Simulation summary

crystal	space group	case	observed	functional	remark	result
C2 Ni6 Sc1 Te2	Pm	-	-	LDA	doubtful: it includes the strain energy of another functional's geometry	E_f -0.01 eV atom⁻¹
HgTe	F-43m	-	shear modulus 14.7 GPa, Young's modulus 39.4 GPa (290 K, Hill average from single-crystal stiffnesses), C11 53.6 GPa (zinc blende, 300 K), C12 36.76 GPa (single crystal, 290 K, ultrasonic), C44 21.16 GPa (single crystal, 290 K, ultrasonic), Poisson's ratio 0.35 (290 K, Hill average from single-crystal stiffnesses)	PET-MAD-S 1.6+D3(BJ) (machine-learned potential)	-	arithmetic mean of the Voigt and Reuss shear moduli 8.52 GPa; polycrystalline Young's modulus (Hill) 23.90 GPa; elastic stiffness c11 45.33 GPa; elastic stiffness c12 38.37 GPa; elastic stiffness c44 15.29 GPa; ν_VRH 0.402
Br1 Ge2 I1 P2 Sn2	-	two-dimensional structure	-	PBE	doubtful	electron affinity 4.26 eV
Co4 Na3 Si4	I4̄3m	-	-	PBE	-	volume per atom 15.9 A^3/atom
Nb5 Ta1	P2/m	-	-	LDA	-	D_calc 10.42 g/cm3; mean NN distance 2.796 Å; a 2.825 Å; lattice constant b 4.582 Å; lattice parameter c 7.949 Å; conventional unit cell angle β 90.10 deg
Al1 In1 N5 Y3	Cm	-	-	r2SCAN	-	volume per atom 13.9 A^3/atom
Mo2CoNiP2	P-62m	at 6 GPa	-	SevenNet-l3i5 (machine-learned potential)	-	volume per atom 12.0 A^3/atom
Ga2 Ge1 Te4	I4̄m2	-	-	PET-MAD-S 1.6 (machine-learned potential)	-	volume per atom 27.8 A^3/atom
Ni2 Pb1 Ru1	Fm3̄m	-	-	PBEsol	-	min. optical phonon freq. at Γ (imag. as negative) 130.4 cm^-1
Cd1 S2 Se2 Zn3	P3m1	-	-	Stillinger-Weber (force field)	-	volume per atom 22.5 A^3/atom
SnGe2S3	Cm	-	-	r2SCAN	doubtful	a 7.587 Å
AgBiPCl	Pmn21	-	-	PBE0	doubtful: the result may have an error that comes from the set-up or the analysis	calculated band-gap energy 1.10 eV